Computed values

Calculations on MgRu6Si5 (Immm) with r2SCAN yield a formation enthalpy of -0.6 eV per atom.

Calculations on Zr2SnSe5 (Cm) with r²SCAN+rVV10 yield a total magnetic moment per atom of 0.0 μ_B/atom.

With r2SCAN, we obtain for InAl3O6 (Pca21) a crystal density of 4.68 g/cc, a decomposition energy (negative if stable) of 45 meV atom⁻¹ and a crystal binding energy relative to isolated atoms of 5.92 eV per atom.

Calculations on BiNbO5 (P21/c) with r²SCAN+rVV10 yield a cell volume per atom of 13 Å^3/atom.

In the lab, CuGaO2 (R-3m) shows a volume of 11.32 Å³/atom (diffraction). Calculations on copper gallium oxide (P-6m2) with r²SCAN+U yield a cell volume per atom of 10 Å^3/atom.

Calculations on gadolinium disulfide (P21/c) with HSE06 yield a calculated band gap E_g of 1.1 eV.

When SnS0.75Se0.25 (alloy, orthorhombic, Pnma) is measured, the smallest direct gap is 1.2 eV (film, UV-Vis transmission). With HSE06, we obtain for Sn4SeS3 (R3) a calculated smallest valence-to-conduction band separation at the same k-point of 1.34 eV.

Calculations on the (100) surface plane of Hf9Zn7 (Pm-3m) with r2SCAN yield a specific surface energy of 1.9 J/m2.

Calculations on AgHf2O3(BO3) (P21/c) with r2SCAN yield a formation enthalpy of -2.9 eV per atom.

With r2SCAN, we obtain for Sr3GdAl8O16 (P21) a crystal density of 3.84 g/cc, a decomposition energy (negative if stable) of 73 meV atom⁻¹ and a crystal binding energy relative to isolated atoms of 6.25 eV per atom.

With r2SCAN, we obtain for TaBF8 (P212121) a cell volume per atom of 14 Å^3/atom.

With r2SCAN, we obtain for CaMn4C3 (P4/mmm) a bulk elastic modulus of 142 GPa.

Calculations on NbWCo2 (P-3) with r2SCAN yield a spontaneous magnetization of 0.63 T, an absolute spin polarisation at the Fermi level of 21 % and an energy of the lowest non-ferromagnetic order relative to the ferromagnetic state of -10 meV per magnetic atom.

With r²SCAN+DMFT at 600 K with J = 1 eV, we obtain for InRu2O6 (P42/mnm) (j: 1.0, double counting: following, bands: r2scan, kelvin: 600) a share of the density of states projected onto magnetic ions at the poorer gap edge in dynamical mean-field theory (0 if there is no gap or a wide band sets it) of 0.00 %.

With r²SCAN+U+rVV10, we obtain for iron antimonate (Cmmm) a total magnetic moment per atom of 0.0 μ_B/atom.

With r2SCAN, we obtain for TiTaN3 (Pcca) a cell volume per atom of 11 Å^3/atom.

Calculations on BaLa2MnO6 (Cmcm) with r²SCAN+U yield a total magnetic moment per atom of 0.0 μ_B/atom.

With r2SCAN, we obtain for CaGa2WTe6 (P-1) a formation enthalpy of -0.6 eV per atom.

With r²SCAN+U, we obtain for TiVO4 (P21) a calculated band gap E_g of 0.8 eV.

With r2SCAN, we obtain for Sr4ON2 (P63/mmc) a cell volume per atom of 23 Å^3/atom.

Calculations on BaCo2O4 (Cmc21) with r2SCAN yield a cell volume per atom of 15 Å^3/atom.

With r2SCAN, we obtain for TiW4Ir3 (P-6m2) a cell volume per atom of 15 Å^3/atom.

With r²SCAN+U, we obtain for MnFeSc2O6 (Ibca) a rigidity modulus of 77 GPa and an elastic modulus (E) of 201 GPa.

With r²SCAN+U+rVV10, we obtain for Bi2Si2O5 (C2) (no spin) a formation enthalpy of -2.1 eV per atom.

With rev-vdW-DF2, we obtain for chlorine monofluoride (Cmc21) a total magnetic moment per atom of 0.0 μ_B/atom.

Calculations on the (0001) surface of LiZn2ScS4 (P3m1) with r²SCAN+rVV10 yield a specific surface energy of 0.6 J/m2.

With r2SCAN, we obtain for copper(II) tantalate (P21/c) a total magnetic moment per atom of 0.0 μ_B/atom.

Calculations on HoMnFeGeC (C2/m) with r2SCAN (remark: 4f moments left out) yield a largest site-resolved magnetic moment of 2.49 μB, a spontaneous magnetization of 0.00 T, an absolute spin polarisation at the Fermi level of 0.00 % and an energy of the lowest non-ferromagnetic order relative to the ferromagnetic state of -108 meV per magnetic atom.

With r²SCAN+rVV10, we obtain for the (211) surface plane of Rh2WO6 (P42/mnm) a vacuum work function of 5.7 eV.

With r2SCAN, we obtain for Mn2N3 (Cmc21) a bulk elastic modulus of 55 GPa.

With PET-MAD, harmonic, on a structure that the potential relaxed and DFT didn't, we obtain for PtIn2GeS5 (P-1) a MLIP-predicted lowest ω_opt(Γ) (< 0 if imaginary) of 21 cm⁻¹, a highest Γ-point phonon frequency without LO-TO splitting (machine-learning potential) of 392 cm⁻¹, a lowest phonon frequency at cell-doubling wavevectors from a machine-learning potential (negative if imaginary) of 8 cm⁻¹, a most negative phonon frequency (MLIP, 0 if no imaginary modes) of 0 cm⁻¹, a highest phonon frequency from a machine-learned interatomic potential of 393 cm⁻¹ and a ⟨ω_ph⟩ (ML potential) of 203 cm⁻¹.

With r²SCAN+rVV10, we obtain for MgZrTe3 (P21/m) a cell volume per atom of 29 Å^3/atom.